KBiHf2O6 in Pmm2 by PBEsol -> volume 13.9 Å^3/atom
monoclinic InFeF₄ (indium iron fluoride) in C2/c by PBE+U -> cell parameter a 13.42 Å, unit cell dimension b 5.193 Å, lattice parameter c 5.635 Å, angle between the a and c axes of the conventional cell 105.0 °
trigonal HfMo₂N₃ (hafnium molybdenum nitride) in P3̄m1 by PET-OMat-S (machine-learned potential) (remark: without LO-TO splitting) -> maximum zone-center phonon frequency (no LO-TO splitting) 583 1/cm
hexagonal Na₂V₃S₆Te in P6̄2m, +1.12% shear strain between [0001] and [1-100] by LDA -> electronic density of states near the Fermi level (within about 0.4 eV) 0.388 states/eV per atom, energy relative to the unstrained structure 0.066 meV atom⁻¹, stress in shear 0.115 GPa
trigonal intermetallic Pd₄Au₃Ag₂Cd₃ in P3̄m1, on the lattice of Pd4Au3Ag2In3 by r²SCAN -> mean nearest-neighbour distance 2.789 Å, d_avg (Cd site to first-shell neighbours) 2.969 Å
monoclinic YLuSi₂O₇ in C2, -0.8% uniaxial strain along [001] by PBEsol -> conduction-band effective mass 0.49 m_e
WMoSTe3 in P3m1, -2% uniaxial strain along [1-100] by HSE06@PBE -> calculated energy band gap 0.90 eV
zinc-blende aluminum phosphide in F4̄3m, -1.6% biaxial strain in the (111) plane by PBEsol -> volume 20.1 Å^3/atom
tetragonal MgAlCH in P4/mmm by SevenNet-l3i5 (machine-learned potential) -> lowest ω_opt(Γ) (< 0 if imaginary) -585.9 1/cm
orthorhombic-I ZrO2 in Pbca by SevenNet-0 (machine-learned potential) -> volume 12.2 Å^3/atom; vs measured: ZrO2 (P21/c): volume = 11.72 Å³/atom (diffraction)
orthorhombic WTiSi₂ (tungsten titanium silicide) in Pmc2₁ by PET-OMat-S (machine-learned potential) -> E_f -0.39 eV atom⁻¹
rhombohedral K₄CdP₂ (potassium cadmium phosphide) in R3̄m, +2% uniaxial strain along [0001] by LDA (remark: doubtful) -> average electronic part of the relative permittivity 5.092, static refractive index n(0) averaged over directions 2.257
monoclinic Au₂In₂SeS₃ in C2 by r²SCAN+D3(BJ)-ATM (remark: doubtful) -> hole effective mass m_h* harmonically averaged over directions 1.004 m_e
BaPbSn2O6 in P4/mmm by SevenNet-l3i5 (machine-learned potential) -> volume 14.4 Å^3/atom
tetragonal SrPbZr₂O₆ (strontium lead zirconium oxide) in I4̄2m by r²SCAN -> calculated smallest direct gap 3.870 eV
cubic La₂Ti₂O₇ (lanthanum dititanate) in Fd3̄m, on the lattice of La2Zr2O7 by PBE -> conduction-band effective mass 0.98 m_e